DFT results

Crystal & Space group & System & experimental value & Theory & Result \\
\hline
rhombohedral BSe & R$\bar{3}$m & - & - & DFT-LDA & computed E$_{gap}$ 1.59 eV \\
ScCo2Sn & Fm-3m & +3% biaxial strain in the (001) plane & unstrained ScCo2Sn (Fm-3m): ordered moment = 0.55 μB (for Co, magnetization at 5 K) & LDA (VWN) & electronic DOS in a window of about ±0.2 eV centered on the Fermi energy 0.536 states/eV per atom; avg. Fermi velocity v$_F$ 3.179 10⁵ m/s; spin polarization P close to the Fermi level 49.42 %; maximum atom-resolved spin moment 0.615 μ_B \\
TaNbSi3As & Cm & - & - & DFT (r2SCAN) & formation energy per atom -0.12 eV/atom \\
monoclinic LaAlSeS & Pm & - & - & hybrid DFT (HSE06) & average distance from Se to the nearest atom 2.572 Å; average distance from S to the nearest atom 2.428 Å \\
tetragonal ScPtLi$_2$ & P4/mmm & at 10 gigapascals & - & MACE-MPA-0 (machine-learned potential) & lowest optical-branch frequency at the BZ center (negative for an imaginary mode) 95.17 1/cm \\
tetragonal YTiRuAg & P4mm & - & - & PET-MAD-S 1.6 (machine-learned potential) & c$_{44}$ 37.91 GPa; Poisson's ratio (Voigt–Reuss–Hill average) 0.299; longitudinal acoustic velocity (polycrystalline average) 4.566 km/s; polycrystalline transverse sound velocity 2.446 km/s; elastic-constant Debye temperature T$_D$ 306.1 K \\
monoclinic Ag$_2$Al$_2$SeS$_3$ & C2 & - & - & PET-OMAD-S (machine-learned potential) & bulk modulus 67 GPa \\
hexagonal Zr$_4$AsC$_2$S & P$\bar{6}$m2 & - & - & DFT (r2SCAN) & formation energy per atom -1.38 eV/atom \\